| compound | symmetry | system | theory | calculated minimum direct band gap [eV] | lab value |
|---|---|---|---|---|---|
| B$_5$N$_2$P$_3$ | #44 | - | HSE06@PBE | 1.568 | - |
| Sr2BiTaO6 | I4/m | on the lattice of Ca2BiTaO6 | LDA | 2.378 | - |
| α-SnS | #62 | uniaxial [001] strain of +1%, laterally clamped | HSE06 | 1.464 | unstrained SnS (orthorhombic, Pnma): smallest direct gap 1.3 eV |
| MnTiO$_3$-II | - | - | LDA | 0.901 | - |
| spinel MgSc$_2$Se$_4$ | #227 | - | PBEsol | 1.000 | optical gap 2.3 eV (a weak edge, below a stronger one near 2.8 eV, at 295 K, from a Tauc plot of absorption, on a powder) |
| Sr$_2$TiSnO$_6$ | #87 | under biaxial strain of +2.4% in the (001) plane | PBE | 2.725 | - |
| CaSe | #225 | - | PBE0 | 5.082 | smallest direct gap 4.9 eV (NaCl type, single crystal, 2 K, direct gap at X point) |
| orthorhombic Sc2BiAl3O9 | No. 65 | - | PBE | 2.007 | - |
| As$_2$SeTe$_2$ | #166 | - | HSE06 | 0.546 | - |
| monoclinic HfO$_2$ | #14 | - | HSE06@PBE | 5.932 | smallest direct gap 5.61 eV (monoclinic, powder, 300 K, diffuse reflectance) |
| Sn$_4$SiSe$_{10}$ | #164 | - | optB88-vdW | 0.438 | - |
| MgZnO$_2$ | #156 | under biaxial strain of +1.5% in the (0001) plane | GW (G0W0 from PBE) | 3.363 | MgZnO2 (alloy, P63mc): band gap 4.5 eV (film) |